When MgIn2GeN4 (space group Pm) is calculated with r2SCAN0, the calculated band-gap energy is 2.32 eV.
We ran ωB97X on GaGeS (space group R$\bar{3}$m, rhombohedral) and found that its calculated band-gap energy is 5.50 eV.
When ordered Ga$_{0.75}$Al$_{0.25}$As$_{0.5}$Sb$_{0.5}$ (space group R3m, rhombohedral) (ε_[1$\bar{1}$00] = -2%, uniaxial) is calculated with HSE06 hybrid DFT, the calculated band-gap energy is 0.17 eV.
When GeO2 (space group Pbca) is calculated with HSE12, the calculated band-gap energy is 4.76 eV. Measurements on GeO2 (rutile, P42/mnm) find a band gap of 4.68 eV (10 K, optical absorption).